Computed values

r2SCAN run on FePt (space group No. 221) (remark: not the ground state) finished: magnetic moment = 1.80 μB per atom; vs lab value: FePt (P4/mmm): net moment = 1.7 μB/atom